vdW-DF2 run on La3TiSb5 (space group P6_3/mcm), uniaxial [11-20] strain of -3% (remark: doubtful) finished: mean density of states in a window of roughly ±0.4 eV centred on EF = 0.444 states/eV per atom
TM run on C8Br8O2Te2 (space group P-1) finished: electron effective mass m* = 8.90 m_e
vdW-DF2 run on SrCa3Rh2Ag2N2 (space group Fmmm) finished: mean density of states in a window of roughly ±0.2 eV centred on EF = 0.414 states/eV per atom
PBEsol run on K3In2Br5 (space group I4/mmm), biaxial ε∥ = -3.6%, (100) plane finished: orientationally averaged effective hole mass (harmonic average) = 0.386 m_e, ΔE vs. the undeformed cell = 9.198 meV per atom, mean in-plane stress σ∥ (positive = tensile) = -1.216 GPa
PBEsol run on PtCo3Ga4 (space group R3), spins alternating (0001) planes finished: atomic volume = 12.7 Å³/atom
HSE06 run on CdBe3S3Se (space group Pmm2) finished: computed direct gap Eg,dir = 3.646 eV
PBEsol run on BaCu2Se2 (space group Pnma), +2.4% biaxial strain in the (001) plane finished: atomic volume = 21.6 Å³/atom [experiment: unstrained BaCu2Se2 (Pnma): volume = 21.78 Å³/atom (diffraction)]
r2SCAN run on LaCo2As2 (space group I4/mmm) finished: formation energy = -0.78 eV/atom
TASK run on CHN5O3 (space group Cc) finished: computed direct gap Eg,dir = 3.943 eV
PBEsol run on YCO (space group C2/m) finished: atomic volume = 13.8 Å³/atom
rev-vdW-DF2 run on MnPdSeS3 (space group Cm) finished: average nearest-neighbor distance at the 6-coordinate Pd site = 2.428 angstrom
MACE-MPA-0 (machine-learned potential) run on AgMnTe2 (space group Cm) (remark: doubtful) finished: atomic volume = 27.4 Å³/atom